Calculated properties

Compound; Symmetry; System; expt.; Method; Remark; Result
MoSiC₂; P3m1, trigonal; -; -; DFT (PBEsol); -; Fermi velocity averaged over the Fermi surface 3.669 10⁵ m/s
copper iron tin sulphide (Cu₂FeSnS₄); Fmm2, orthorhombic; +1% [100] uniaxial strain; -; MACE-MPA-0 (machine-learned potential); -; "ΔE vs. the undeformed cell 0.398 meV/atom; σ_uniaxial (tensile > 0) 0.636 GPa"
rhombohedral tungsten(IV) sulfide; -; at 0.5 GPa; WS2 (P63/mmc) at ambient pressure: highest zone-centre phonon = 438.3 cm⁻¹ (powder, 300 K, infrared reflectance); PBE+D3(BJ); without LO-TO splitting; maximum zone-center phonon frequency (no LO-TO splitting) 434 cm⁻¹
TeSe; Imma, orthorhombic; -; -; r2SCAN meta-GGA; doubtful: it includes the strain energy of another functional's geometry; total-energy difference E − E(ordered P4/mmm) 6.799 meV/atom
AgInAsCl; P3m1, trigonal; ε_biax = -2% in the (0001) plane; -; DFT-LDA; -; frequency of the lowest Γ-point optical mode (negative values denote imaginary frequencies) 25.67 cm⁻¹
LaSbSc2O6; R32; at 12 GPa; -; PET-MAD-S 1.6 (machine-learned potential); -; volume 12.2 Å³ per atom
CuI; Fm-3m; -; -; LDA (VWN); doubtful; near-Fermi-level density of states (DOS, window half-width ≈ 0.2 eV) 0.284 states/eV per atom
intermetallic Li₂Ni₅Ga₃; Cmcm, orthorhombic; -; -; DFT (PBE); -; heat of formation -0.22 eV atom⁻¹